- double perovskite La2CrFeO6 (#148), -3% strain along [0001], no Poisson relaxation: MACE-MPA-0 (machine-learned potential) (remark: not the ground state) E_strained − E_unstrained 8.705 meV/atom, uniaxial tensile stress (negative in compression) -7.541 GPa
- tetragonal SiGe2C (#115), +0.5% uniaxial strain parallel to [100]: SCAN D(E) averaged from about 0.2 eV below to about 0.2 eV above EF 0.050 states/eV per atom
- MnFePtPd (Pmmm): GGA-PBE (remark: not the ground state) formation enthalpy -0.15 eV/atom
- orthorhombic PbSnS2 (#26): rev-vdW-DF2 mean atomic volume 25.4 Å^3/atom
- trigonal V2S3Te (#156): PBE+D3(BJ) mean atomic volume 18.1 Å^3/atom
- wurtzite aluminum nitride: WC mean atomic volume 10.5 Å^3/atom; vs experiment: volume 10.43 Å³/atom (diffraction)
- SnSiO4 (P2): rigid-ion Morse (force field) lowest zone-center optical phonon frequency (negative if imaginary) 48.03 cm-1
- orthorhombic CsAlSeTe (#69), +1.5% uniaxial strain parallel to [010]: PBE0@PBE calculated energy band gap 3.67 eV
- Ti2GeSi3 (Aem2): GGA-PBE calculated energy band gap 0.00 eV
- monoclinic GeSiO4 (#7): LDA lattice parameter a 4.975 Å, cell length b 5.034 Å, lattice constant c 8.528 Å, density ρ 3.151 g/cc, ⟨dNN⟩ 1.640 Å, conventional unit cell angle β 125.6 °
- cubic EuZn3 (#225): PET-OMat-S (machine-learned potential) formation enthalpy -0.20 eV/atom
- ScAlN2 (P3m1): GW (G0W0@PBE) calculated min. direct gap 4.471 eV
- orthorhombic Pb2SnTiO6 (#25), with the lattice vectors of Ba2SnTiO6: SevenNet-l3i5 (machine-learned potential) lowest zone-center optical phonon frequency (negative if imaginary) -147.9 cm-1
- rhombohedral MgZnGe2O6 (#146), -2.4% uniaxial strain parallel to [11-20]: LDA (remark: doubtful) directional harmonic mean hole mass ⟨1/mh*⟩⁻¹ 2.101 mₑ
- rhombohedral GaP (gallium(III) phosphide) (#166): GGA-PBE Hill shear modulus 50.01 GPa, modulus of elasticity (Hill average) 121.0 GPa, total energy per atom referenced to the wurtzite (B4) structure 119.8 meV/atom, Poisson's ratio from the Hill-averaged bulk and shear moduli 0.210, Vickers hardness (empirical model) 7.552 GPa; vs experiment: GaP (F-43m): shear modulus 56.5 GPa, Young's modulus 142 GPa, Poisson's ratio 0.31 (single crystal); GaP (zincblende, F-43m): hardness 940 kgf/mm²
- orthorhombic CuGaAsCl (#24): GGA-PBE mean atomic volume 23.2 Å^3/atom
- rhombohedral In4PAs3 (#160), (0001)-plane biaxial strain: +3%: GGA-PBEsol out-of-plane strain ε⊥ for the (0001) orientation -1.771 %
- Ni-diopside (CaNiSi2O6), -1% uniaxial strain parallel to [001]: GGA-PBE longest Si–X distance (X = first-shell neighbor) 1.696 Å, average transverse strain 0.224 %
- TiNbAl6 (C2/m): r²SCAN formation enthalpy -0.46 eV/atom
- trigonal Ti2TaCu3 (#156): PET-MAD-S 1.6 (machine-learned potential) (remark: without LO-TO splitting) top zone-centre optical mode 254 cm-1
- rutile stannic oxide (#136): GGA-PBEsol calculated energy band gap 0.83 eV; vs experiment: band gap 3.6 eV (300 K, optical)
- YSc2InN4 (I-4m2), -1% biaxial strain in the (001) plane: GGA-PBE lattice parameter a 4.632 Å, lattice constant c 9.405 Å, density ρ 5.754 g/cc, ⟨dNN⟩ 2.267 Å, distance from yttrium to the closest atom in its first coordination shell 2.319 Å, longest Y–X distance (X = first-shell neighbor) 2.431 Å
- monoclinic SnGeSi2O8 (#5), +1.6% uniaxial strain parallel to [100]: r²SCAN calculated energy band gap 4.11 eV
- InAl2As3 (P3m1): PBE+D3(BJ) mean atomic volume 24.8 Å^3/atom